DFT results

We ran PET-OMAD-S (machine-learned potential) on tetragonal La<sub>2</sub>AsPO<sub>8</sub> [No. 82] (remark: doubtful: the cells may differ in a second way, such as a distortion that only some of them made, so their differences needn't come from the stated change) and found that its average volume per atom is 13 Å^3/atom.

When Heusler TiRu<sub>2</sub>Ga is calculated with PBEsol+DMFT, the maximum dynamically screened moment of a d shell in the paramagnetic state is 0.112 Bohr magnetons, the max. instantaneous d moment is 1.510 Bohr magnetons and the quasiparticle mass renormalisation is 1.155.

When monoclinic NbOI<sub>3</sub> [No. 5] is calculated with rev-vdW-DF2 (remark: doubtful), the effective mass of electrons is 3.11 mₑ.

We ran PET-OMat-S (machine-learned potential) on BeAg2GeS4 [I-4] and found that its bulk modulus B is 65 GPa.

When trigonal In<sub>5</sub>GaP<sub>3</sub>Sb<sub>3</sub> [No. 156] is calculated with r²SCAN, the average volume per atom is 29 Å^3/atom.

We ran OFR2 on trigonal InGaN<sub>2</sub> [No. 164] and found that its calculated band gap is 0.4 eV. In the lab, In0.5Ga0.5N (alloy, wurtzite, P63mc) shows a band gap of 1.75 eV (film, 295 K, optical absorption).

When orthorhombic CdPbMg<sub>2</sub>O<sub>4</sub> [No. 25] is calculated with HSE, the onset energy of strong light absorption (abs. coeff. 10/μm) is 3.535 eV, the R(589 nm) is 12.37 %, the refractive index at a wavelength of 589 nm is 2.085, the extinction coefficient at 589 nm is 0.000, the refractive index at a wavelength of 193 nm is 1.942 and the extinction coefficient at 193 nm is 0.974.

When tetragonal ScPt<sub>2</sub>Cd [No. 123] (at 20 GPa) is calculated with SCAN, the density of states within about 0.2 eV of the Fermi energy is 0.225 states/eV per atom and the ⟨v<sub>F</sub>⟩ is 9.114 10⁵ m/s.

We ran PET-OMat-S (machine-learned potential) on orthorhombic Ni<sub>5</sub>Cu<sub>2</sub>Au<sub>2</sub> [No. 71] (-1% biaxial strain in the (001) plane) and found that its average volume per atom is 12 Å^3/atom.

We ran mBJ on tetragonal Rb<sub>2</sub>CaMgSb<sub>2</sub> [No. 115] and found that its effective mass of electrons is 0.25 mₑ.

We ran LDA on hexagonal CdS [No. 186] and found that its harmonic average of the effective mass of holes over crystal directions is 0.295 mₑ. In the lab, CdS (wurtzite, P63mc) shows a hole mass of 0.8 m_e.

We ran r2SCAN+rVV10 on tetragonal Li<sub>3</sub>MgW<sub>2</sub>Pd<sub>18</sub> [No. 107] (remark: doubtful: it includes the strain energy of another functional's geometry) and found that its E<sub>form</sub> is -0.2 eV atom⁻¹.

When trigonal Ga<sub>5</sub>AlN<sub>2</sub>As<sub>4</sub> [No. 156] is calculated with PET-MAD-S 1.6 (machine-learned potential), the average volume per atom is 19 Å^3/atom.

We ran LDA on epsilon-TeI<sub>4</sub> (+2.4% biaxial strain in the (001) plane) (remark: doubtful) and found that its harmonic average of the effective mass of holes over crystal directions is 2.120 mₑ.

We ran r2SCAN+rVV10 on trigonal Hf<sub>3</sub>SSe<sub>2</sub>Te<sub>3</sub> [No. 156] (-0.8% biaxial strain in the (0001) plane) and found that its average volume per atom is 27 Å^3/atom.

When orthorhombic In<sub>4</sub>AlN<sub>3</sub>Sb<sub>2</sub> [No. 44] is calculated with MACE-MPA-0 (machine-learned potential) (remark: without LO-TO splitting), the highest Γ-point phonon frequency is 551 1/cm.

When tetragonal PtPd<sub>2</sub>Ga [No. 123] is calculated with GGA-PBEsol, the density of states within about 0.2 eV of the Fermi energy is 0.863 states/eV per atom, the ⟨v<sub>F</sub>⟩ is 3.349 10⁵ m/s, the G<sub>VRH</sub> is 64.47 GPa, the modulus of elasticity (Hill average) is 175.4 GPa, the elastic stiffness constant C<sub>11</sub> is 259.8 GPa and the elastic stiffness constant C<sub>12</sub> is 180.7 GPa.

We ran PBEsol+DMFT on infinite-layer SrCuO<sub>2</sub> [No. 123] (-1.5% uniaxial strain along [001]) and found that its maximum dynamically screened moment of a d shell in the paramagnetic state is 0.167 Bohr magnetons, its max. instantaneous d moment is 0.750 Bohr magnetons and its quasiparticle mass renormalisation is 1.603.

We ran GGA-PBEsol on tetragonal VSi<sub>2</sub> [No. 139] (on the lattice of VGe2) and found that its density of states within about 0.2 eV of the Fermi energy is 0.457 states/eV per atom, its ⟨v<sub>F</sub>⟩ is 4.623 10⁵ m/s, its G<sub>VRH</sub> is 98.23 GPa, its modulus of elasticity (Hill average) is 219.8 GPa, its elastic stiffness constant C<sub>11</sub> is 165.8 GPa and its elastic stiffness constant C<sub>12</sub> is 87.87 GPa. In the lab, unstrained VSi2 (P6222) shows a shear modulus of 142 GPa and a Young's modulus of 342.6 GPa (single crystal, Hill average of measured single-crystal elastic constants).

We ran HISS on triclinic C<sub>7</sub>H<sub>5</sub>NS<sub>5</sub> [No. 2] (-0.5% uniaxial strain along [100]) (remark: doubtful) and found that its harmonic average of the effective mass of holes over crystal directions is 1.661 mₑ.

When monoclinic In<sub>3</sub>SiCP<sub>2</sub>N [No. 6] is calculated with MACE-MPA-0 (machine-learned potential), the G<sub>VRH</sub> is 30.98 GPa, the modulus of elasticity (Hill average) is 82.87 GPa, the Poisson's ratio from the Hill-averaged bulk and shear moduli is 0.338, the Vickers hardness (empirical model) is 4.678 GPa, the aggregate compressional wave velocity V<sub>P</sub> is 4.903 km s⁻¹ and the transverse wave speed c<sub>T</sub> in a polycrystalline solid is 2.428 km s⁻¹.

We ran r2SCAN+rVV10 on tetragonal Ca<sub>2</sub>Au<sub>2</sub>STeF<sub>2</sub> [No. 99] and found that its average volume per atom is 19 Å^3/atom.

We ran r2SCAN+rVV10 on Ge3In2Te6 [R-3m] and found that its E<sub>form</sub> is -0.2 eV atom⁻¹.

We ran PET-OMat-S (machine-learned potential) on tetragonal TiMnFe<sub>2</sub>Ir<sub>2</sub>Al<sub>2</sub> [No. 82] and found that its G<sub>VRH</sub> is 99.12 GPa, its modulus of elasticity (Hill average) is 250.9 GPa, its highest Γ-point phonon frequency of the simulation cell is 374.8 1/cm, its energy difference ΔE with respect to the P-4m2 arrangement having 100% dissimilar-atom pairs is 47.86 meV per atom, its Poisson's ratio from the Hill-averaged bulk and shear moduli is 0.266 and its aggregate compressional wave velocity V<sub>P</sub> is 5.466 km s⁻¹.